Calculated properties

We ran DFT (r2SCAN) on 15R-ZnS (R3m) and found that its lattice thermal conductivity along a at 300 K by the Boltzmann equation in r2SCAN is 32.51 W/(m K), its lattice thermal conductivity along b at 300 K by the Boltzmann equation in r2SCAN is 32.51 W/(m K), its lattice thermal conductivity along c at 300 K by the Boltzmann equation in r2SCAN is 32.77 W/(m K), its free path beyond which half of the heat is carried at 300 K by the Boltzmann equation in r2SCAN is 319.7 nm, its mean lattice thermal conductivity with one isotope of each element at 300 K by the Boltzmann equation in r2SCAN is 35.81 W/(m K) and its share of the heat-carrying phonons' scattering that is by four-phonon collisions at 300 K by the Boltzmann equation in r2SCAN is 21.4 %. Experiment gives ZnS (F-43m) a thermal conductivity of 27 W/(m K) (300 K). Experiment gives ZnS (wurtzite, P63mc) a thermal conductivity of 27 W/(m K) (in the basal plane).

We ran DFT (r2SCAN) on ZnAl2SiN4 (P21) and found that its lattice thermal conductivity along a at 300 K by the Boltzmann equation in r2SCAN is 58.11 W/(m K), its lattice thermal conductivity along b at 300 K by the Boltzmann equation in r2SCAN is 64.67 W/(m K), its lattice thermal conductivity along c at 300 K by the Boltzmann equation in r2SCAN is 46.97 W/(m K), its free path beyond which half of the heat is carried at 300 K by the Boltzmann equation in r2SCAN is 496.0 nm, its mean lattice thermal conductivity with one isotope of each element at 300 K by the Boltzmann equation in r2SCAN is 58.55 W/(m K) and its share of the heat-carrying phonons' scattering that is by four-phonon collisions at 300 K by the Boltzmann equation in r2SCAN is 2.3 %.

We ran r²SCAN+rVV10 on MgAl2SiN4 (Pnma) and found that its lattice thermal conductivity along a at 300 K by the Boltzmann equation in r2SCAN is 43.93 W/(m K), its lattice thermal conductivity along b at 300 K by the Boltzmann equation in r2SCAN is 53.81 W/(m K), its lattice thermal conductivity along c at 300 K by the Boltzmann equation in r2SCAN is 49.81 W/(m K), its free path beyond which half of the heat is carried at 300 K by the Boltzmann equation in r2SCAN is 283.9 nm, its mean lattice thermal conductivity with one isotope of each element at 300 K by the Boltzmann equation in r2SCAN is 50.47 W/(m K) and its share of the heat-carrying phonons' scattering that is by four-phonon collisions at 300 K by the Boltzmann equation in r2SCAN is 5.9 %.

When CdZnGe2As4 (I-4) is calculated with DFT (r2SCAN), the lattice thermal conductivity along a at 300 K by the Boltzmann equation in r2SCAN is 10.10 W/(m K), the lattice thermal conductivity along b at 300 K by the Boltzmann equation in r2SCAN is 10.10 W/(m K), the lattice thermal conductivity along c at 300 K by the Boltzmann equation in r2SCAN is 10.34 W/(m K), the free path beyond which half of the heat is carried at 300 K by the Boltzmann equation in r2SCAN is 229.7 nm, the mean lattice thermal conductivity with one isotope of each element at 300 K by the Boltzmann equation in r2SCAN is 10.36 W/(m K) and the share of the heat-carrying phonons' scattering that is by four-phonon collisions at 300 K by the Boltzmann equation in r2SCAN is 9.7 %.

When rhombohedral YOF is calculated with DFT (r2SCAN), the lattice thermal conductivity along a at 300 K by the Boltzmann equation in r2SCAN is 8.44 W/(m K), the lattice thermal conductivity along b at 300 K by the Boltzmann equation in r2SCAN is 8.44 W/(m K), the lattice thermal conductivity along c at 300 K by the Boltzmann equation in r2SCAN is 5.85 W/(m K), the free path beyond which half of the heat is carried at 300 K by the Boltzmann equation in r2SCAN is 20.3 nm, the mean lattice thermal conductivity with one isotope of each element at 300 K by the Boltzmann equation in r2SCAN is 7.58 W/(m K) and the share of the heat-carrying phonons' scattering that is by four-phonon collisions at 300 K by the Boltzmann equation in r2SCAN is 5.6 %.

We ran DFT (r2SCAN) on Al2Si2O7 (Fdd2) and found that its lattice thermal conductivity along a at 300 K by the Boltzmann equation in r2SCAN is 18.30 W/(m K), its lattice thermal conductivity along b at 300 K by the Boltzmann equation in r2SCAN is 20.71 W/(m K), its lattice thermal conductivity along c at 300 K by the Boltzmann equation in r2SCAN is 26.20 W/(m K), its free path beyond which half of the heat is carried at 300 K by the Boltzmann equation in r2SCAN is 147.2 nm, its mean lattice thermal conductivity with one isotope of each element at 300 K by the Boltzmann equation in r2SCAN is 21.78 W/(m K) and its share of the heat-carrying phonons' scattering that is by four-phonon collisions at 300 K by the Boltzmann equation in r2SCAN is 5.3 %.

We ran r²SCAN+rVV10 on Cs2MgGeTe4 (Fddd) and found that its lattice thermal conductivity along a at 300 K by the Boltzmann equation in r2SCAN is 0.64 W/(m K), its lattice thermal conductivity along b at 300 K by the Boltzmann equation in r2SCAN is 0.33 W/(m K), its lattice thermal conductivity along c at 300 K by the Boltzmann equation in r2SCAN is 0.30 W/(m K), its free path beyond which half of the heat is carried at 300 K by the Boltzmann equation in r2SCAN is 8.2 nm, its mean lattice thermal conductivity with one isotope of each element at 300 K by the Boltzmann equation in r2SCAN is 0.43 W/(m K) and its share of the heat-carrying phonons' scattering that is by four-phonon collisions at 300 K by the Boltzmann equation in r2SCAN is 14.8 %.

We ran DFT (r2SCAN) on MgAl2SiAs4 (Pmc21) and found that its lattice thermal conductivity along a at 300 K by the Boltzmann equation in r2SCAN is 24.57 W/(m K), its lattice thermal conductivity along b at 300 K by the Boltzmann equation in r2SCAN is 24.15 W/(m K), its lattice thermal conductivity along c at 300 K by the Boltzmann equation in r2SCAN is 23.78 W/(m K), its free path beyond which half of the heat is carried at 300 K by the Boltzmann equation in r2SCAN is 383.0 nm, its mean lattice thermal conductivity with one isotope of each element at 300 K by the Boltzmann equation in r2SCAN is 24.39 W/(m K) and its share of the heat-carrying phonons' scattering that is by four-phonon collisions at 300 K by the Boltzmann equation in r2SCAN is 9.7 %.

We ran r²SCAN+rVV10 on Ag2MgGeTe4 (Pc) and found that its lattice thermal conductivity along a at 300 K by the Boltzmann equation in r2SCAN is 0.69 W/(m K), its lattice thermal conductivity along b at 300 K by the Boltzmann equation in r2SCAN is 0.57 W/(m K), its lattice thermal conductivity along c at 300 K by the Boltzmann equation in r2SCAN is 0.68 W/(m K), its free path beyond which half of the heat is carried at 300 K by the Boltzmann equation in r2SCAN is 36.2 nm, its mean lattice thermal conductivity with one isotope of each element at 300 K by the Boltzmann equation in r2SCAN is 0.65 W/(m K) and its share of the heat-carrying phonons' scattering that is by four-phonon collisions at 300 K by the Boltzmann equation in r2SCAN is 25.5 %.

We ran DFT (r2SCAN) on TaCu3Po4 (Fmm2) and found that its lattice thermal conductivity along a at 300 K by the Boltzmann equation in r2SCAN is 1.56 W/(m K), its lattice thermal conductivity along b at 300 K by the Boltzmann equation in r2SCAN is 1.36 W/(m K), its lattice thermal conductivity along c at 300 K by the Boltzmann equation in r2SCAN is 0.80 W/(m K), its free path beyond which half of the heat is carried at 300 K by the Boltzmann equation in r2SCAN is 36.0 nm, its mean lattice thermal conductivity with one isotope of each element at 300 K by the Boltzmann equation in r2SCAN is 1.24 W/(m K) and its share of the heat-carrying phonons' scattering that is by four-phonon collisions at 300 K by the Boltzmann equation in r2SCAN is 14.9 %.

We ran r²SCAN+rVV10 on AgCuGa2Te2Se2 (C2) and found that its lattice thermal conductivity along a at 300 K by the Boltzmann equation in r2SCAN is 2.20 W/(m K), its lattice thermal conductivity along b at 300 K by the Boltzmann equation in r2SCAN is 1.92 W/(m K), its lattice thermal conductivity along c at 300 K by the Boltzmann equation in r2SCAN is 2.30 W/(m K), its free path beyond which half of the heat is carried at 300 K by the Boltzmann equation in r2SCAN is 61.5 nm, its mean lattice thermal conductivity with one isotope of each element at 300 K by the Boltzmann equation in r2SCAN is 2.22 W/(m K) and its share of the heat-carrying phonons' scattering that is by four-phonon collisions at 300 K by the Boltzmann equation in r2SCAN is 19.9 %.

When LiAlO2 (P41212) is calculated with DFT (r2SCAN), the lattice thermal conductivity along a at 300 K by the Boltzmann equation in r2SCAN is 16.97 W/(m K), the lattice thermal conductivity along b at 300 K by the Boltzmann equation in r2SCAN is 16.97 W/(m K), the lattice thermal conductivity along c at 300 K by the Boltzmann equation in r2SCAN is 21.31 W/(m K), the free path beyond which half of the heat is carried at 300 K by the Boltzmann equation in r2SCAN is 73.3 nm, the mean lattice thermal conductivity with one isotope of each element at 300 K by the Boltzmann equation in r2SCAN is 18.59 W/(m K) and the share of the heat-carrying phonons' scattering that is by four-phonon collisions at 300 K by the Boltzmann equation in r2SCAN is 5.0 %. In experiments on LiAlO2 (P41212), the thermal conductivity is 13.5 W/(m K) (300 K, experimental value quoted from Ortiz et al.).